Computed values

crystal, space group, measured, method, remark, result
AlOCl, Pca2₁, -, r²SCAN+rVV10, -, hole effective mass (harmonic mean over directions) 1.577 m_0
rhombohedral MoS₂, -, "MoS2 (2H, P63/mmc): hole mass = 0.8 m_e (in the basal plane, 20 K, ARPES)", rev-vdW-DF2, -, hole effective mass (harmonic mean over directions) 0.751 m_0
BaSr₃SeTe₃, Amm2, -, DFT-HSE06, -, hole effective mass (harmonic mean over directions) 0.394 m_0; excess enthalpy over a mechanical mixture of Cmmm Ba₄SeTe₃ and Cmmm Sr₄SeTe₃ 5.332 meV/atom
CsK₂Br₃ (cesium potassium bromide), P-3m1, -, EV93, -, hole effective mass (harmonic mean over directions) 1.796 m_0
Mg₂Ga₂AlVS₆Se₂, Cm, -, DFT-PBEsol, doubtful: the gap is so narrow that the bands may be inverted, hole effective mass (harmonic mean over directions) 1.714 m_0
BaTa2O6, P-31m, -, DFT-r2SCAN, -, hole effective mass (harmonic mean over directions) 1.109 m_0
BaFeO₆I, P312, -, r²SCAN+rVV10, not the ground state; doubtful, hole effective mass (harmonic mean over directions) 4.339 m_0
NaAg₂Bi₃ZrS₈, C2/m, -, DFT-r2SCAN, -, hole effective mass (harmonic mean over directions) 0.252 m_0; excess enthalpy over a mechanical mixture of R-3m Ag₃Bi₃ZrS₈ and R-3m Na₃Bi₃ZrS₈ 3.582 meV/atom
Ga4Te5Se, P1, -, DFT-PBEsol, -, hole effective mass (harmonic mean over directions) 0.216 m_0; excess enthalpy over a mechanical mixture of Cc Ga₂Se₃ and Cc Ga₂Te₃ 5.117 meV/atom
Ga₂SeS, P2/m, -, rVV10, -, hole effective mass (harmonic mean over directions) 0.197 m_0
Mg4N2HF, Imma, -, DFT-r2SCAN, doubtful, hole effective mass (harmonic mean over directions) 0.995 m_0
Cs₂PbSbH, P2₁/m, -, DFT-r2SCAN, -, hole effective mass (harmonic mean over directions) 0.644 m_0
ZrGeO₄, P4/nbm, -, SCAN, doubtful, hole effective mass (harmonic mean over directions) 2.127 m_0
WMo₂STeSe₄, Cm, -, r²SCAN+rVV10, -, hole effective mass (harmonic mean over directions) 0.943 m_0; excess enthalpy over a mechanical mixture of Cm WMo₂SSe₅ and Cm WMo₂STe₅ 7.825 meV/atom
BaInAlTe₄ (barium indium aluminum telluride), P4/nbm, -, DFT-PBEsol, -, hole effective mass (harmonic mean over directions) 0.735 m_0; G_Hill 12.47 GPa; Young's modulus (Voigt–Reuss–Hill average) 31.66 GPa; elastic modulus C11 36.74 GPa; elastic modulus C12 14.53 GPa
Sc₂S₂Te, Immm, -, DFT (LDA), -, hole effective mass (harmonic mean over directions) 0.251 m_0
Cd₃ZnSTeSe₂, Amm2, -, DFT-HSE06, -, hole effective mass (harmonic mean over directions) 0.281 m_0; excess enthalpy over a mechanical mixture of Amm2 Cd₃ZnSTe₃ and Amm2 Cd₃ZnSSe₃ 25.07 meV/atom
CdGa₂GeO₆, C2/c, -, vdW-DF2, doubtful, hole effective mass (harmonic mean over directions) 7.796 m_0
CaSnZnCdO₄, Pm, -, DFT-PBEsol, -, hole effective mass (harmonic mean over directions) 1.096 m_0; largest normal-mode wavenumber at the simulation cell's Brillouin-zone center 532.7 cm⁻¹
HfZr2S5Te, P1, -, rev-vdW-DF2, -, hole effective mass (harmonic mean over directions) 0.401 m_0; excess enthalpy over a mechanical mixture of R3 Hf₃S₅Te and R3 Zr₃S₅Te 0.245 meV/atom
AlHfNbO6, P42nm, -, r²SCAN+rVV10, -, hole effective mass (harmonic mean over directions) 1.903 m_0
CuAg3Zn2Si2S8, C2, -, AM05, doubtful, hole effective mass (harmonic mean over directions) 1.151 m_0
Bi₅SbSe₃Te₆, Cm, -, r²SCAN+D3(BJ), -, hole effective mass (harmonic mean over directions) 0.246 m_0
Mg₃Zn₂CdSe₃Te₃, Cm, -, DFT-HSE06, -, hole effective mass (harmonic mean over directions) 0.298 m_0; excess enthalpy over a mechanical mixture of R3m MgCdSeTe and R3m MgZnSeTe -1.275 meV/atom